Calculated properties

Ga2Al3As4Bi (R3m) / PET-OMat-S (machine-learned potential) / min. optical phonon freq. at Γ (imag. as negative) 32.46 1/cm / lattice thermal conductivity at 300 K, averaged over x, y and z 11.46 W m⁻¹ K⁻¹ / lattice thermal conductivity perpendicular to the c axis at 300 K 14.87 W m⁻¹ K⁻¹ / κph ∥ c at 300 K 4.652 W m⁻¹ K⁻¹ / isotropic average of the lattice thermal conductivity tensor at 300 K in the absence of isotopic disorder 11.56 W m⁻¹ K⁻¹
LaCuS2 (P3m1) / DFT-r2SCAN / min. optical phonon freq. at Γ (imag. as negative) 50.41 1/cm / mean electronic dielectric constant ε∞ 7.553 / long-wavelength index of refraction (isotropic average) 2.748 / ne − no -0.014
BAl3P3Sb (P3m1) / DFT-HSE06 / computed band-gap energy 0.0 eV
Y3AuAl3Ge2 (P-62m) / r²SCAN+SOC / cell volume per atom 20 Å3/atom
Ti4TaCo3 (P4/mmm) / DFT-r2SCAN / cell volume per atom 14 Å3/atom
RuCuZn2 (Fm-3m) / rMS-RPBEl / cell volume per atom 13 Å3/atom
PbCl4 (C2/c), at 3 GPa / r²SCAN+D3(BJ) / cell volume per atom 25 Å3/atom
Mn3SnGe2 (P6/mmm) / DFT-PBEsol / compression modulus 143 GPa
antiperovskite Sr3SnO (Pm-3m) / LAK / E_f -1.6 eV atom⁻¹
NiPt2 (I4/mmm) / DFT-r2SCAN / ρ 17.91 g/cm3 / average nearest-neighbor distance 2.596 Å / lattice parameter a 2.745 Å / lattice parameter c 11.05 Å / average distance from the Pt site to its 12 nearest neighbors 2.728 Å
Hf3Si2 (P4/mbm), (110) biaxial strain, ε = -3% / AM05 / cell volume per atom 17 Å3/atom
RuPb (Pm-3m) / DFT (LDA) (remark: without LO-TO splitting) / ω_max(Γ) 144 1/cm
NbRh3 (Pm-3m), (110) biaxial strain, ε = -3% / DFT-PBEsol / min. optical phonon freq. at Γ (imag. as negative) 142.1 1/cm
moganite (SiO2), (010) biaxial strain, ε = +1% / DFT-PBEsol / cell volume per atom 13 Å3/atom [measured: unstrained SiO2 (C2/c): volume 12.67 Å³/atom (298 K, diffraction)]
ScTaN2O (Pmc2_1) / DFT-r2SCAN / hole effective mass (harmonic mean over directions) 0.690 m_e
Sr2Ag2HfSe5 (C2/m) / PET-MAD-S 1.6 (machine-learned potential) / cell volume per atom 25 Å3/atom
K2NiF4-type Ca2SiO4 (I4/mmm) / optB86b-vdW / cell volume per atom 11 Å3/atom [measured: Ca2SiO4 (P21/c): volume 12.33 Å³/atom (diffraction)]
Sc2ZrGa (P4/mmm) / SG4 / average DOS within approximately ±0.2 eV of the Fermi level 0.949 states/eV per atom / mean carrier speed at the Fermi energy 2.786 10⁵ m/s / polarization-averaged intraband plasma energy 3.808 eV / unscreened plasma energy in the basal plane 4.193 eV / bulk resistivity × MFP, directional mean 12.39 10⁻¹⁶ Ω m² / bulk resistivity × MFP, basal plane 10.49 10⁻¹⁶ Ω m²
HfOsP (P-62m), lattice fixed to that of TiOsP / DFT-r2SCAN / average DOS within approximately ±0.2 eV of the Fermi level 0.520 states/eV per atom
MnRh2Al3 (P4/mmm), +1% biaxial strain in the (110) plane / DFT-r2SCAN / cell volume per atom 14 Å3/atom
SrCdZnSi2 (I-4m2) / SevenNet-l3i5 (machine-learned potential) / min. optical phonon freq. at Γ (imag. as negative) 49.06 1/cm
AlBP2 (Pmn21), +2.4% uniaxial strain along [001] / DFT-r2SCAN / computed Eg^dir 0.989 eV
SrCuH4 (I4/mcm) / DFT-HSE06 / average DOS within approximately ±0.4 eV of the Fermi level 0.294 states/eV per atom
InGa2AlP4 (I-4) / DFT-PBEsol / Debye temperature ΘD from the average sound velocity 402.8 K